CdZnO2 in Pmc2_1, +2% [001] uniaxial strain
functional: RPBE
strain-induced change in total energy: 1.763 meV/atom
uniaxial stress σ (positive in tension): 2.000 GPa

3R-ScCuO2, at 4.5 GPa
functional: PBEsol
effective mass of electrons: 0.62 mₑ

MoWO6 in P4mm, +2.4% biaxial strain in the (110) plane
functional: PBEsol
remark: doubtful: the cells may differ in a second way, such as a distortion that only some of them made, so their differences needn't come from the stated change
⟨d_NN⟩: 1.815 Å
longest center-to-vertex distance in the Mo coordination polyhedron: 1.962 Å

TaNb2SbO10 in Pm
functional: PBEsol
computed E_g (direct): 2.120 eV

PbCuPF in P4/mmm
functional: PET-MAD-S 1.6 (machine-learned potential)
elastic constant C44: 18.67 GPa
VRH Poisson's ratio: 0.304
longitudinal sound velocity v_l (polycrystalline): 3.833 km s⁻¹
transverse wave speed c_T in a polycrystalline solid: 2.034 km s⁻¹
elastic-constant Debye temperature T_D: 253.2 K

Cd2SeSO8 in Amm2, -0.8% (001) biaxial strain
functional: PBE+D3(BJ)
m_h* (harmonic average over directions): 1.666 mₑ
strain-induced change in total energy: 0.790 meV/atom
⟨σ_∥⟩ (tension positive): -1.104 GPa

CoAgZn2 in P4/mmm, +0.5% biaxial strain in the (001) plane
functional: PET-MAD-S 1.6 (machine-learned potential)
remark: without LO-TO splitting
top zone-centre optical mode: 238 cm-1

CoPt3Cu3 in Imm2, +2.25% (001) biaxial strain
functional: PBEsol
length of lattice vector a: 2.724 Å
lattice constant b: 3.766 Å
cell length c: 18.19 Å
crystal density: 14.86 g/cm^3
⟨d_NN⟩: 2.485 Å
minimum first-shell coordination distance d_min of Co: 2.452 Å

Si5C4Ge in I-4m2
functional: r2SCAN
volume: 11.9 Å3/atom

NaAg4Sb2 in R-3m
functional: PET-OMat-S (machine-learned potential)
frequency of the lowest Γ-point optical mode (negative values denote imaginary frequencies): 32.56 cm-1

Mg4Zn3O7 in R3m, +0.5% (0001) biaxial strain
functional: rigid-ion Morse (force field)
volume: 9.4 Å3/atom

LuGaO3 in C2/m
functional: PBE
formation energy from the elements: -2.57 eV atom⁻¹

BaAl2ZrO6 in P4/mmm
functional: PBEsol
volume: 10.4 Å3/atom

Mg2SnBr6, freestanding sheet, biaxially strained in plane by -3%
functional: LDA
IP: 6.51 eV

Y4AgHg2Cd in R-3m
functional: MACE-MPA-0 (machine-learned potential)
volume: 25.6 Å3/atom

Al2PSb in R3m, at 4 GPa
functional: r2SCAN
effective mass of electrons: 0.33 mₑ

Hf5N5O2 in C2/m, +1.6% (001) biaxial strain
functional: rSCAN
density of states within about 0.4 eV of the Fermi energy: 0.104 states/eV per atom
strain-induced change in total energy: 10.19 meV/atom
⟨σ_∥⟩ (tension positive): 8.888 GPa

MgZnO2 in P3m1, +1.2% (0001) biaxial strain
functional: MACE-MPA-0+D3(BJ) (machine-learned potential)
strain-induced change in total energy: 2.136 meV/atom
⟨σ_∥⟩ (tension positive): 2.315 GPa

BaSrZr2O6 in Amm2
functional: vdW-DF-cx
computed E_g (direct): 3.510 eV

In2AlN3 in P-3m1, at 2 GPa
functional: revPBE+D3(BJ)
volume: 11.1 Å3/atom

Nb3Sb in Pm-3n, +1.6% (001) biaxial strain
functional: PBEsol
volume: 18.3 Å3/atom
lab value: unstrained Nb3Sb (Pm-3n): volume 18.24 Å³/atom (diffraction)

CdCuO2 in P-4m2
functional: PET-OMat-S (machine-learned potential)
volume: 12.4 Å3/atom

SnCSi in C2/m
functional: LAK
computed band-gap energy: 0.00 eV

PbTaCSn in P3m1
functional: rev-vdW-DF2
computed band-gap energy: 0.00 eV

Ru2Rh in Cmcm, -2.4% [100] uniaxial strain
functional: r2SCAN
length of lattice vector a: 2.640 Å
lattice constant b: 14.18 Å
cell length c: 4.307 Å
crystal density: 12.57 g/cm^3
⟨d_NN⟩: 2.640 Å
minimum first-shell coordination distance d_min of Rh: 2.640 Å

SnMgO2, freestanding sheet, biaxially strained in plane by +1%
functional: LDA
remark: doubtful: it relaxed to a cell whose proportions differ from the given one's by over 8%
IP: 5.10 eV

YSc3Ga3N7 in R3m
functional: PET-OMAD-S (machine-learned potential)
remark: without LO-TO splitting
top zone-centre optical mode: 655 cm-1

Sc2InAl2N5 in C2/m
functional: PBEsol
energy per atom referenced to the Imm2-ordered phase with 37% unlike pairs: -0.767 meV/atom

ScInGa2O6 in R3, +1% biaxial strain in the (0001) plane
functional: PBE
computed E_g (direct): 2.539 eV

HfNbO4 in R-3m
functional: PBEsol
crystal density: 9.046 g/cm^3
⟨d_NN⟩: 2.134 Å
length of lattice vector a: 3.575 Å
cell length c: 33.38 Å
⟨d⟩ from the Nb site to its 8 NNs: 2.140 Å

GeSi2 in C2/m, -3% biaxial strain in the (001) plane
functional: PBEsol
length of lattice vector a: 19.64 Å
lattice constant b: 3.783 Å
cell length c: 6.820 Å
crystal density: 3.562 g/cm^3
⟨d_NN⟩: 2.331 Å
minimum first-shell coordination distance d_min of Ge: 2.356 Å

ZrZnSi in P-62m
functional: AM05
density of states within about 0.2 eV of the Fermi energy: 0.309 states/eV per atom